* hexagonal NbRuN2 (#174), at p = 1.5 GPa: PBEsol atomic volume 10.7 A^3/atom
* MgZnO2 (R3m): MACE-MPA-0 (machine-learned potential) total energy with respect to the P-4m2-ordered phase 2.722 meV atom⁻¹
* hexagonal TaP (#187): PBEsol atomic volume 15.5 A^3/atom
* rhombohedral Cs2NaCoF6 (#166), +0.5% equibiaxial strain in (0001): PBEsol net magnetization 0.40 Bohr magnetons per atom
* monoclinic In6Se7 (#11), ε_[100] = +2%, uniaxial: PBE atomic volume 27.4 A^3/atom; vs experiment: unstrained In6Se7 (P21): volume = 25.55 Å³/atom (diffraction)
* rhombohedral Al2Se3 (#146), +2.25% equibiaxial strain in (0001): r2SCAN computed bandgap 1.30 eV; vs experiment: unstrained Al2Se3 (defect wurtzite, P63mc): band gap = 3.1 eV (300 K)
* BN (F-43m): PBE total (electronic + ionic) dielectric constant 7.0; vs experiment: static permittivity = 7.1 (zincblende)
* orthorhombic HfTi3O8 (#71): MACE-MPA-0+D3(BJ) (machine-learned potential) atomic volume 11.0 A^3/atom
* cubic PbTiO3 (#221), starting symmetry: Pmmm: PBE energy per atom referenced to the Pm-3m structure 0.00 meV atom⁻¹
* hexagonal Cd (#191): r2SCAN DOS within ~0.2 eV of E_F 0.371 states/eV per atom
* anatase TiO2, ε_[001] = -1%, uniaxial: PET-OMAD-S (machine-learned potential) atomic volume 11.3 A^3/atom; vs experiment: unstrained TiO2 (I41/amd): volume = 11.17 Å³/atom (diffraction)
* CdZnSSe (P3m1), +3% biaxial strain in the (11-20) plane: PBE hole conductivity effective mass (directional harmonic mean) 0.237 m0, E(ε) − E(0) 12.86 meV atom⁻¹, mean in-plane stress (negative in compression) 2.695 GPa